Q: What does PBEsol give for Li2PdGa [F-43m]?
A: The V/N is 13.6 Å³/atom.

Q: What does r2SCAN+rVV10 give for cubic double perovskite Sr₂AlTaO₆?
A: The average effective mass of the heavier carrier is 1.78 m_0 and the electron–hole mass asymmetry (larger mean mass divided by smaller) is 1.81.

Q: What does HSE06 give for Ba₂B₃S₆F [P6̄, No. 174]?
A: The V/N is 27.8 Å³/atom.

Q: What does r²SCAN give for Si₂BAs [I4̄2d, No. 122]?
A: The E_form is -0.10 eV atom⁻¹.

Q: What does r2SCAN+rVV10 give for YZrBi [I4/mmm, No. 139]?
A: The density is 8.20 g/cc, the cohesive energy per atom is 5.00 eV atom⁻¹ and the DOS at E_F is 0.84 per eV per atom.

Task: estimate the r²SCAN result for Na₂MgF₄ [Cmmm, No. 65].
Answer: static dielectric constant 3.9

Q: What does r²SCAN give for Sr₅LaAlSi₅ [Amm2, No. 38]?
A: The V/N is 28.1 Å³/atom.

Q: What does r²SCAN give for SrHgTl₂ [P4/mmm, No. 123]?
A: The E_form is -0.33 eV atom⁻¹.

Q: What does r2SCAN+rVV10 give for LiBa2AgAs2 [P-6m2]?
A: The E_form is -1.07 eV atom⁻¹.

Task: estimate the HSE06 result for In4Te3 [Pnnm].
Answer: calculated min. direct gap 0.48 eV
Experimentally, In4Te3 (Pnnm) has a band gap of 0.48 eV.

Task: estimate the r2SCAN+D4 result for Ge₂Te₃I₄ [R3̄m, No. 166].
Answer: electron band mass 0.24 m_0

Task: estimate the the Wannier-Mott model (on r2SCAN's masses and permittivity) result for HgBr [I4/mmm, No. 139].
Answer: a_exc (Wannier-Mott) 9.0 angstrom and exciton binding energy E_b (Wannier–Mott model) 0.144 eV

Q: What does r2SCAN with the coupling to phonons give for CaIrSb [F4̄3m, No. 216]?
A: The γ (r2SCAN) is 13.21 mJ/(mol K²).

Q: What does r2SCAN+rVV10 give for YCuS₂ [P2₁/c, No. 14]?
A: The V/N is 18.3 Å³/atom.
In experiments on YCuS2 (Pnma), the volume is 21.06 Å³/atom (diffraction).

Q: What does HSE06 give for Sn₄O(PO₄)₂ [I4̄, No. 82]?
A: The calculated min. direct gap is 3.58 eV.

Task: estimate the r2SCAN+rVV10 result for Zn(ClO₄)₂ [P2₁/c, No. 14].
Answer: magnetic moment per atom 0.00 Bohr magnetons per atom

Task: estimate the r²SCAN result for LiZnN [F-43m].
Answer: m*_DOS,e 0.15 m_0, m*_e along the lightest axis 0.16 m_0, m*_e along the heaviest axis 0.16 m_0, splitting between the lowest and next conduction bands at the conduction band minimum 5.00 eV, m*_DOS,h 2.61 m_0 and effective hole mass m_h* along the direction of smallest mass 0.87 m_0

Task: estimate the r²SCAN result for Ca₆La₆O₃(BO₃)₈ [Cm, No. 8].
Answer: E_form -3.27 eV atom⁻¹

Q: What does r²SCAN give for CsF₃ [R3̄m, No. 166]?
A: The ε_∞ is 2.78.

Q: What does G0W0 from r2SCAN give for Cs₂TiOF₄ [P4mm, No. 99]?
A: The calculated smallest vertical QP gap minus fundamental QP gap (G₀W₀ without e–h interaction) is 0.00 eV.

Q: What does r²SCAN give for tetragonal PbTeO₃ (temperature: 300)?
A: The r2SCAN-BTE phonon thermal conductivity at 300 K, maximised over all directions is 0.80 W m⁻¹ K⁻¹, the lattice thermal conductivity along the least conductive direction at 300 K (BTE, r2SCAN) is 0.64 W m⁻¹ K⁻¹, the anisotropy factor κ_lat(max)/κ_lat(min) at T = 300 K from the BTE with the r2SCAN meta-GGA is 1.26, the average lattice thermal conductivity κ_L at 300 K without isotope scattering (Boltzmann transport equation, r2SCAN) is 0.69 W m⁻¹ K⁻¹, the mean relative phonon linewidth at 300 K (r2SCAN) is 7.2 % and the relative coherence contribution to the lattice thermal conductivity at 300 K (r2SCAN) is 43 %.

Task: estimate the r²SCAN result for Heusler Co2MnSb [Fm-3m].
Answer: V/N 13.3 Å³/atom

Q: What does r²SCAN give for ZrNbP [Pnma, No. 62]?
A: The bandwidth of hyperbolic dispersion is 0.00 eV, the chroma C* is 4, the L* is 79, the a* is -1, the CIELAB b* is 4 and the lowest plasma energy E_p over electric-field directions is 3.00 eV.

Q: What does r²SCAN give for Na₃Li₄Cu₁₈ [P4/mmm, No. 123]?
A: The V/N is 15.2 Å³/atom.